compound  symmetry  case  theory  remark  mean atomic volume [Å³/atom]  observed
Na2TiWN4  I-4  -  WC  -  14.8  -
C10H14MgN4O8  P-1  -0.75% biaxial strain in the (001) plane  r2SCAN+D3(BJ)  -  9.0  unstrained C10H14MgN4O8 (P-1): volume = 9.69 Å³/atom (293 K, diffraction)
Ba2Si3O8  P21  +0.75% biaxial strain in the (001) plane  PBEsol+D3(BJ)  -  15.1  unstrained Ba2Si3O8 (P21): volume = 15.67 Å³/atom (diffraction)
Sc2PBi  P6_3/mmc, no. 194  -  optB88-vdW  -  22.5  -
Hg2Pb2SSe3  P3m1, no. 156  -  PET-OMAD-S (machine-learned potential)  -  32.1  -
NpAsSe  P4/nmm  -  GGA-PBEsol  -  20.8  -
PbCd6S7  R3m  -  PET-OMat-S (machine-learned potential)  -  27.4  -
C8H7NSe2  P2_1, no. 4  -  rVV10  -  11.8  -
Mo10W  C2/m, no. 12  -  GGA-PBEsol  -  15.4  -
2H-CuScO2  P6_3/mmc, no. 194  uniaxial [0001] strain of +1.5%  rigid-ion Morse (force field)  -  12.8  unstrained CuScO2 (P63/mmc): volume = 12.77 Å³/atom (100 K, diffraction)
In5N3As2  C2, no. 5  -  r²SCAN  -  19.8  -
AlB5N6  P3m1, no. 156  at 3 GPa  GFN1-xTB (tight binding)  -  6.7  -
Co2MoTi3Si3  Amm2, no. 38  biaxial ε_∥ = +2%, (001) plane  GGA-PBEsol  -  13.6  -
Li4EuP3  P4/mmm, no. 123  -  optPBE-vdW  -  17.2  -
FeTaTe2  P3m1, no. 156  magnetic moments in a 120° spiral  r2SCAN+D3(BJ)  doubtful  24.2  -
TaSn2Sc3Ca3O14  P321, no. 150  at 3 GPa  HSE06  -  13.7  -
PtTe2  Pnma, no. 62  -  rev-vdW-DF2  -  25.4  PtTe2 (P-3m1): volume = 24.43 Å³/atom (diffraction)
BeCd3Te4  R3m, no. 160  -  GGA-PBEsol  -  31.2  -
Na2MgHgF6  R3  R3 order with 77% unlike pairs  PET-MAD-S 1.6 (machine-learned potential)  -  13.3  -
LuSeO3F  P-1, no. 2  biaxial ε_∥ = -1%, (001) plane  GGA-PBEsol  -  15.2  -
IrV7  Im-3m, no. 229  -  PET-OMAD-S (machine-learned potential)  -  13.0  -
In4Pt3Pd  Im-3m, no. 229  -  HSE06  -  17.6  -
GaIn6ScN8  P3m1, no. 156  -  r²SCAN  -  15.0  -
C5H8Te3  C2/c, no. 15  at 4 GPa  r2SCAN+rVV10  -  12.0  -
WC  I4_1/amd, no. 141  -  r²SCAN  -  11.5  WC (P-6m2): volume = 10.38 Å³/atom (diffraction)
PdSe2  Fd-3m, no. 227  -  rVV10  -  23.9  PdSe2 (Pbca): volume = 21.20 Å³/atom (diffraction)
HgCd2S2Te  Imm2, no. 44  -  GGA-PBEsol  -  27.9  -
InBAs2  Cm  -  r²SCAN  -  20.7  -
Pb2SeTe  Pmn21  -  rev-vdW-DF2  -  32.1  -
CrRb3Te4  I-43m, no. 217  biaxial ε_∥ = -1%, (001) plane  r²SCAN  -  41.3  -
PdSnSe4  C2/m  started as P-1  rev-vdW-DF2  -  24.1  -
AgGaP2Se6  P-31c  -0.5% biaxial strain in the (0001) plane  r2SCAN+D3(BJ)  -  23.2  unstrained AgGaP2Se6 (P-31c): volume = 23.44 Å³/atom (diffraction)